| Crystal | Symmetry | Case | Functional | Remark | Result | expt. |
|---|---|---|---|---|---|---|
| Pt$_2$S$_3$Se | - | atomically thin sheet | HSEsol | - | calculated lowest direct band-gap energy E$_{dir}$ 2.595 eV | - |
| BaAgBi | P6$_3$/mmc | at p = 0.5 GPa | optB88-vdW | without LO-TO splitting | highest Γ-point phonon frequency 122 cm⁻¹ | - |
| NbAg$_3$ | Pm$\bar{3}$m | in the unit cell of VAg$_3$ | DFT (PBE) | without LO-TO splitting | highest Γ-point phonon frequency 154 cm⁻¹ | - |
| cubic perovskite calcium titanium oxide | - | at p = 16 GPa | HSE03 | - | calculated energy band gap 3.26 eV | CaTiO3 (Pnma) at ambient pressure: band gap = 3.49 eV |
| Li$_3$Ag$_3$Sn$_2$ | R3m | - | DFT-LDA | - | density of electronic states g(E) within roughly 0.2 eV on either side of the Fermi level 0.253 states/eV per atom | - |
| Cd$_2$Hg$_2$ZnTe$_5$ | R3m | +1.5% (0001) biaxial strain | Stillinger-Weber (force field) | - | energy relative to the unstrained structure 3.660 meV atom⁻¹; mean biaxial stress (tension positive) 1.178 GPa | - |
| LaB$_6$ (lanthanum hexaboride) | Pm$\bar{3}$m | at p = 2 GPa | DFT (PBEsol) | - | V/N 10.0 Å³/atom | LaB6 (Pm-3m) at ambient pressure: volume = 10.26 Å³/atom (diffraction) |
| PtNiGeSi | Pm | +3% (100) biaxial strain | DFT (PBEsol) | - | density of electronic states g(E) within roughly 0.2 eV on either side of the Fermi level 0.311 states/eV per atom; energy relative to the unstrained structure 17.63 meV atom⁻¹; mean biaxial stress (tension positive) 6.146 GPa | - |
| MgZn$_3$O$_4$ | Cc | -2% (001) biaxial strain | r2SCAN meta-GGA | - | calculated lowest direct band-gap energy E$_{dir}$ 1.834 eV | Mg0.25Zn0.75O (alloy, wurtzite, P63mc): band gap = 3.8 eV (film, 300 K, optical absorption) |
| WMoS2Se2 | P-6m2 | - | PBE+D3(BJ) | - | V/N 18.5 Å³/atom | - |
| NbWAsP$_3$ | Cm | at p = 16 GPa | PET-OMAD-S (machine-learned potential) | - | V/N 14.3 Å³/atom | - |
| Cd$_5$S$_4$Se | Cm | - | r2SCAN meta-GGA | - | hole conductivity effective mass (directional harmonic mean) 0.350 m₀ | - |
| Ge$_2$SiN$_4$ | Cc | +3% (100) biaxial strain | GLLB-SC | - | electron effective mass m* 0.27 m₀ | - |
| hexagonal GeSb4Te7 | P-3m1 | -1.2% biaxial strain in the (0001) plane | rVV10 | - | V/N 32.7 Å³/atom | - |
| MoNbAl$_6$ | C2/m | at p = 8 GPa | DFT (PBEsol) | - | length of lattice vector a 9.084 angstrom; unit-cell parameter b 3.774 angstrom; cell parameter along the c axis 7.403 angstrom; mass per unit volume 5.027 g/cm^3; average nearest-neighbour interatomic distance 2.632 angstrom | - |
| Cu$_2$PbSnTe$_4$ | I$\bar{4}$ | - | SevenNet-0 (machine-learned potential) | - | G$_{VRH}$ 6.55 GPa; VRH Young's modulus 18.55 GPa; elastic tensor component C$_{11}$ 43.49 GPa; elastic tensor component C$_{12}$ 33.65 GPa; elastic tensor component C$_{13}$ 32.34 GPa; elastic tensor component C$_{33}$ 42.50 GPa | - |
| cristobalite-like boron orthophosphate | - | (001) in-plane biaxial strain of +1.6%, no out-of-plane cell relaxation | mBJ | doubtful | hole conductivity effective mass (directional harmonic mean) 5.174 m₀ | - |
| LaAlSc$_2$O$_6$ | P3m1 | - | revTPSS | - | calculated lowest direct band-gap energy E$_{dir}$ 3.201 eV | - |
| BeCd$_3$S$_3$Se | R3m | - | PET-OMAD-S (machine-learned potential) | - | elastic tensor component C$_{44}$ 16.75 GPa; Poisson's ratio ν$_H$ in the Hill approximation 0.373; polycrystalline longitudinal elastic wave velocity v$_l$ 4.189 km s⁻¹; isotropic aggregate V$_S$ 1.886 km s⁻¹; Debye temperature Θ$_D$ from the average sound velocity 223.3 K | - |
| HfSnS$_4$ | P2$_1$/m | - | DFT (PBEsol) | - | frequency of the lowest Γ-point optical mode (negative values denote imaginary frequencies) 33.65 cm⁻¹ | - |
| HgZn$_2$O$_3$ | R3 | +3.6% (0001) biaxial strain | SevenNet-0+D3(BJ) (machine-learned potential) | - | V/N 14.4 Å³/atom | - |
| HgZnAl$_6$ | P4/mmm | - | WC | doubtful: it includes the strain energy of another functional's geometry | E$_f$ -0.05 eV/atom | - |
| Nb$_2$Mo$_2$S$_5$Se$_3$ | - | atomically thin sheet, under an in-plane biaxial strain of +2% | DFT (PBE) | - | average nearest-neighbour interatomic distance 2.475 angstrom; vertical distance between the top and bottom atoms 3.424 angstrom; smallest first-neighbour distance of molybdenum 2.425 angstrom; distance from Mo to its farthest first-shell neighbor 2.579 angstrom | - |
| LiCuO | I4/mmm | - | PET-OMAD-S+D3(BJ) (machine-learned potential) | - | V/N 10.7 Å³/atom | volume = 11.50 Å³/atom (diffraction) |